Task: estimate the PBE result for Pd$_3$Ag in I4/mmm (remark: without LO-TO splitting).
Answer: top zone-centre optical mode 199 1/cm

Task: estimate the PBE+U result for VAsO$_5$ in P2$_1$/c.
Answer: magnetization M 0.0 Bohr magnetons per atom

Q: What does revTPSS give for ordered PbHf$_{0.5}$Ti$_{0.5}$O$_3$ in P4mm (at 15 GPa)?
A: The calculated minimum direct band gap is 1.841 eV.

Task: estimate the LDA (VWN) result for La$_3$YO$_6$ in Pm.
Answer: calculated minimum direct band gap 3.866 eV

Task: estimate the PET-OMat-S (machine-learned potential) result for ordered Cd$_{0.25}$Zn$_{0.75}$S$_{0.25}$Te$_{0.75}$ in Pm ((001)-plane biaxial strain: +2%).
Answer: strain energy 5.133 meV/atom and average in-plane stress (tensile positive) 1.394 GPa

Task: estimate the PBE result for ZnCd$_2$Se$_2$Te in P3m1.
Answer: Debye temperature Θ$_D$ from the average sound velocity 192.7 K

Task: estimate the rigid-ion Morse (force field) result for Zr$_3$GeO$_8$ in I$\bar{4}$2m.
Answer: volume per atom 11 A^3/atom
In the lab, Zr3GeO8 (I-42m) shows a volume of 10.91 Å³/atom (diffraction).

Q: What does LAK give for Ca$_6$P$_3$Br$_2$Cl in P31m (remark: doubtful)?
A: The hole effective mass (harmonic mean over directions) is 1.345 m_e.

Q: What does r²SCAN give for Ca2Cr2O5 in Pbam (+2% biaxial strain in the (001) plane, other dimensions held) (remark: not the ground state)?
A: The magnetization M is 0.7 Bohr magnetons per atom.

Task: estimate the PBEsol result for ordered Ta$_{0.5}$Nb$_{0.5}$C in P$\bar{6}$ ((0001)-plane biaxial strain: -2.4%) (remark: doubtful: the cell may not be fully relaxed).
Answer: volume per atom 12 A^3/atom

Q: What does PBEsol give for RbSn2AsBr2 in P-6m2?
A: The B$_0$ is 31 GPa.

Task: estimate the rev-vdW-DF2 result for WC in R3m ((0001)-plane biaxial strain: -1.2%).
Answer: lattice parameter along the a axis 2.918 angstrom, lattice parameter c 16.77 angstrom, density ρ 15.78 g cm⁻³, mean nearest-neighbour (NN) spacing 2.180 angstrom, shortest center-to-vertex distance in the C coordination polyhedron 2.165 angstrom and longest C–neighbour distance in the first coordination sphere 2.202 angstrom
Experimentally, unstrained WC (P-6m2) has a density of 15.7 g/cm³ (pore-free).

Q: What does PBEsol give for Hg$_3$Sb in Pmmm?
A: The ΔE$_f$ is 0.0 eV atom⁻¹.

Task: estimate the PBE result for ordered Ga$_{0.75}$Al$_{0.25}$N in Cm ((100)-plane biaxial strain: +2%).
Answer: hole effective mass (harmonic mean over directions) 0.446 m_e, strain energy 11.10 meV/atom and average in-plane stress (tensile positive) 7.601 GPa

Q: What does rigid-ion Morse (force field) give for ordered Ba$_{0.5}$Ca$_{0.5}$TiO$_3$ in R3m (remark: doubtful)?
A: The polycrystalline P-wave velocity is 7.658 km/s, the shear sound speed (polycrystalline) is 4.353 km/s and the Debye temperature Θ$_D$ from the average sound velocity is 626.5 K.

Q: What does LDA give for MnNiP in P$\bar{6}$2m ((10$\bar{1}$0)-plane biaxial strain: +0.8%)?
A: The magnetization M is 0.8 Bohr magnetons per atom.